First-principles data

Ca₂CuO₃ [#71], +2% (100) biaxial strain, out-of-plane dimension fixed / PBEsol (remark: without LO-TO splitting) / top zone-centre optical mode: 584 cm^-1; vs experiment: unstrained Ca2CuO3 (Immm): highest zone-centre phonon = 670 cm⁻¹ (powder, FTIR transmission)
Li₂Al₂SSe₃ [#5] / PET-OMAD-S+D3(BJ) (machine-learned potential) / ΔEf: -1.10 eV atom⁻¹